First-principles data

Q: What does DFT-PBEsol give for the (010) surface of monoclinic GeSi2N4 (space group P21/m, monoclinic) (film 7.4 angstroms in thickness)?
A: The surface formation energy is 2.59 J m-2.

Task: estimate the DFT (r2SCAN) result for the point defect H_i (q = 0) in phoenicochroite (CrPb2O5) (supercell size: 32 atoms).
Answer: net spin magnetization integrated over the cell 1 Bohr magnetons

In experiments on Pd (fcc, Fm-3m), the mean surface energy is 2.1 J/m².
Task: estimate the EAM (force field) result for the (001) surface of cubic Pd (space group Fm-3m, cubic) (film 9.8 angstroms in thickness).
Answer: surface formation energy 1.63 J m-2

Q: What does DFT-PBEsol give for the (110) surface of cubic LiPd2Cu (space group Fm-3m, cubic) (film 6.4 angstroms in thickness) (remark: doubtful: it includes the strain energy of another functional's geometry)?
A: The surface formation energy is 1.43 J m-2.

Task: estimate the DFT-PBEsol result for the (100) surface of tetragonal Li2CaGeO4 (space group I-42m, tetragonal) (film 12.8 angstroms in thickness).
Answer: theoretical lowest direct bandgap 3.553 eV

Task: estimate the DFT (r2SCAN) result for a neutral Ge vacancy in Ti2CGe MAX phase (space group P63/mmc) (32-atom cell).
Answer: mean density of states in a window of roughly ±0.4 eV centred on E_F 0.459 states/eV per atom

Task: estimate the DFT (r2SCAN) result for Cd substituting for Cu in stannite Cu2MnSnS4 (space group I-42m) (1 in 8) (remark: doubtful: it includes the strain energy of another functional's geometry).
Answer: substitution energy E_sub 0.08 eV

Task: estimate the DFT-PBE result for a neutral Ti-on-Hf antisite in Hf2TiSnO8 (space group Immm) (24-atom cell, from the pure elements) (remark: doubtful: it includes the strain energy of another functional's geometry).
Answer: E_f 1.21 eV

Q: What does DFT (r2SCAN) give for the point defect Zn_Mg in tetragonal MgCr2O4 (space group I41/amd, tetragonal) (1 out of 4)?
A: The net spin magnetization integrated over the cell is 0.000 Bohr magnetons and the largest atomic spin magnetic moment is 2.835 Bohr magnetons.

Q: What does DFT (LDA) give for the point defect Li_Ag in tetragonal RuNi2AgAl4 (space group P4/mmm, tetragonal) (1 out of 4)?
A: The mean density of states in a window of roughly ±0.4 eV centred on E_F is 0.433 states/eV per atom.

Experiment gives bulk Cu2O (cuprite, Pn-3m) a band gap of 2.06 eV.
Task: estimate the HSEsol result for the (111) surface of cubic Cu2O (space group Pn-3m, cubic) (film 12.2 angstroms in thickness).
Answer: theoretical band-gap energy 1.85 eV

As measured, ZnTe (F-43m) has an electron affinity of 3.53 eV.
Q: What does HSE06@PBE give for the (110) surface of zinc-blende ZnTe (film 12.7 angstroms in thickness)?
A: The conduction band minimum below the vacuum level is 2.96 eV.

Task: estimate the SevenNet-0+D3(BJ) (machine-learned potential) result for the point defect C_N (site 2 of 4) in α-Si3N4 (1 out of 16).
Answer: substitution energy E_sub 3.73 eV

Task: estimate the PBE+D3(BJ) result for the (100) surface of orthorhombic BAl2As2Sb (space group Imm2, orthorhombic) (film 7.8 angstroms in thickness).
Answer: conduction band minimum below the vacuum level 4.51 eV

Q: What does r²SCAN+D3(BJ)-ATM give for monoclinic Al2GeSiO7 (space group Cm, monoclinic)?
A: The V/N is 10.4 Å³ per atom.

Measurements on bulk Ti2O3 (corundum, R-3c) find a band gap of 0.2 eV (optical conductivity).
Q: What does DFT-PBE give for the (001) surface of Th2S3-type Ti2O3 (film 4.1 angstroms in thickness)?
A: The theoretical band-gap energy is 0.00 eV.